Computed values

B1 lead sulfide by HSE06 -> calculated lowest direct bandgap 0.754 eV; vs expt.: smallest direct gap = 0.41 eV (rocksalt, 300 K, direct)
Ti$_2$Ni$_2$Cu$_2$Al$_9$ intermetallic (P3m1) by PET-OMat-S (machine-learned potential) -> volume 15.7 A^3/atom
face-centered cubic platinum by PBE+SOC -> density of states within about 0.2 eV of the Fermi energy 1.656 states/eV per atom, mean magnitude of the group velocity on the Fermi surface 3.832 10⁵ m/s
barium zirconium titanium oxide Ba$_3$ZrTi$_2$O$_9$ (P$\bar{3}$m1) by PBE -> directionally averaged hole effective mass (harmonic mean) 1.161 m0
cadmium zinc sulfide CdZn$_3$S$_4$ (P$\bar{4}$3m) by rev-vdW-DF2 -> volume 21.4 A^3/atom
Al2 Ga1 In1 N4 (P-42m) by HSE06@PBE -> calculated lowest direct bandgap 2.922 eV
CoPd3Cu2Sn6 (P-3m1) by LDA -> enthalpy of formation -0.34 eV/atom
CuInSn (Cm) by LDA -> enthalpy of formation -0.04 eV/atom
hafnium zirconium titanium sulfide HfZr$_2$TiS$_8$ (Amm2) by SevenNet-l3i5 (machine-learned potential) -> enthalpy of formation -1.35 eV/atom
fluorite-type tin dioxide (Fm$\bar{3}$m), in the ZrO$_2$ lattice by PBEsol (remark: without LO-TO splitting) -> highest-frequency Γ mode without LO–TO splitting 527 cm^-1; vs expt.: unstrained SnO2 (rutile, P42/mnm): highest zone-centre phonon = 779.5 cm⁻¹ (powder, 80 K, Raman spectroscopy)
MgZn2S2Se (P3m1) by HSE06@PBE -> calculated E$_g$ 2.66 eV
C (carbon), two-dimensional crystal, uniaxial strain of +2% in the sheet plane, transverse to the shortest primitive vector, no Poisson relaxation by PBE -> lowest q = 0 optical phonon frequency ν$_{opt}$ (minus sign if imaginary) 870.8 cm^-1
Tl$_2$ClBr (P4/mmm) by HSE06@PBE -> calculated E$_g$ 2.70 eV
Ca$_6$CoNiTi$_2$O$_{12}$ (R32) by PBEsol -> enthalpy of formation -2.67 eV/atom
InGaAsSb (Pm) by PBEsol -> volume 28.4 A^3/atom
gallium germanide GaGe (F$\bar{4}$3m) by PET-OMAD-S (machine-learned potential) -> volume 23.0 A^3/atom